Simulation summary

1. Ta4W2Mo3 [P-3m1], (11-20) surface: r2SCAN meta-GGA r²SCAN adsorption energy E<sub>ads</sub> of molecularly adsorbed H<sub>2</sub>O -0.72 eV
2. Sr-åkermanite (MgSr<sub>2</sub>Si<sub>2</sub>O<sub>7</sub>): G0W0 from r2SCAN quasi-particle gap from single-shot GW 7.78 eV; vs observed: optical gap 7.29 eV (powder, 10 K, host exciton peak in synchrotron VUV excitation spectrum)
3. Zr<sub>2</sub>Ca<sub>3</sub>O<sub>7</sub> [Cmcm]: r2SCAN meta-GGA r2SCAN high-frequency relative permittivity 3.99
4. CoCd<sub>2</sub>Br<sub>6</sub> [P-31m]: r2SCAN+rVV10 largest local moment 2.60 μB, saturation magnetisation μ_0M_s 0.00 T, ferromagnetic stabilization energy relative to the lowest competing magnetic order -2 meV per magnetic atom
5. Be [P63/mmc], (11-20) surface: r2SCAN meta-GGA surface energy 2.20 J/m^2; vs observed: Be (hcp, P63/mmc): mean surface energy 1 J/m²
6. AuRbO<sub>2</sub> [Cmcm]: r2SCAN meta-GGA computed electronic band gap 1.95 eV
7. MoNb<sub>5</sub>(310) [C2/m]: r2SCAN meta-GGA surface energy 2.54 J/m^2
8. A-site-ordered perovskite Fe<sub>4</sub>Cu<sub>3</sub>LaO<sub>12</sub>(211): r2SCAN meta-GGA surface energy 1.26 J/m^2
9. Fe<sub>3</sub>Zr<sub>2</sub>Ge [P6<sub>3</sub>/mmc]: r2SCAN meta-GGA crystal density 7.76 g/cm³, energy above the convex hull of competing phases 39 meV per atom, cohesive energy E<sub>c</sub> 5.26 eV/atom, density of states at the Fermi level 0.45 per eV per atom
10. M'-YTaO4 [P2/c]: r2SCAN meta-GGA electron polaron level depth (E<sub>CBM</sub> − ε<sub>pol</sub>) 1.39 eV, electron self-trapping energy 0.49 eV, depth of the self-trapped electron level on Ta 1.39 eV
11. ZnBaAs<sub>2</sub>O<sub>7</sub> [P2<sub>1</sub>/c]: r2SCAN meta-GGA volume per atom 14.7 Å³ per atom; vs observed: volume 14.57 Å³/atom (293 K, diffraction)
12. VNb<sub>15</sub>Mg<sub>32</sub>O<sub>72</sub> [P3]: HSE06 hybrid DFT computed E<sub>g</sub>^SOC 4.26 eV
13. ordered Mg<sub>0.5</sub>Zn<sub>0.5</sub>Se [Pmn2<sub>1</sub>]: a hybrid's calculation of manganese's light (HSE06 ΔSCF on r2SCAN+U's structure, scaled to measurement) Mn²⁺ photoluminescence (PL) energy 2.194 eV
14. Zn<sub>10</sub>Rh<sub>18</sub>GeB<sub>8</sub> [P4/mbm]: r2SCAN meta-GGA rigidity modulus 86 GPa, tensile modulus 228 GPa
15. MgGa2SiAs4 [I-42m]: r2SCAN meta-GGA crystal density 4.42 g/cm³, energy above the convex hull of competing phases 14 meV per atom, cohesive energy E<sub>c</sub> 3.37 eV/atom
16. Rh<sub>2</sub>BaGe<sub>4</sub>S<sub>6</sub> [Pbca]: r2SCAN meta-GGA volume per atom 20.0 Å³ per atom; vs observed: volume 19.70 Å³/atom (293 K, diffraction)
17. Zn<sub>2</sub>Gd(011) [Imma]: r2SCAN meta-GGA work function 3.27 eV
18. Zn<sub>3</sub>As<sub>2</sub>O<sub>8</sub>(001) [P2<sub>1</sub>/c]: r2SCAN meta-GGA surface energy 0.64 J/m^2
19. ordered Hg<sub>0.5</sub>Cd<sub>0.5</sub>Se [P-4m2]: QSGW with the vertex fundamental gap from vertex-corrected quasiparticle self-consistent GW 1.01 eV, minimum vertical gap E<sub>g</sub>,dir at the vertex-corrected QSGW level 1.01 eV
20. WZnO<sub>4</sub> [P2/c]: HSE06 hybrid DFT ΔE<sub>f</sub> -1.96 eV/atom; vs observed: formation enthalpy -1231 kJ/mol (298 K, Kubaschewski's thermochemical tables)
21. IrMo<sub>2</sub>B<sub>2</sub>(221) [Pnnm]: r2SCAN meta-GGA surface energy 2.48 J/m^2
22. TiHf<sub>2</sub>O<sub>6</sub> [P4<sub>2</sub>/mnm], neutral hafnium vacancy, Hf-rich: r2SCAN meta-GGA E<sub>f</sub> 15.69 eV
23. Zn<sub>2</sub>CdS<sub>3</sub> [Cmc2<sub>1</sub>]: HSE06 hybrid DFT computed E<sub>g</sub> (direct) 2.91 eV
24. Cr3Si-type SnMo<sub>3</sub>(310): r2SCAN+rVV10 work function 4.37 eV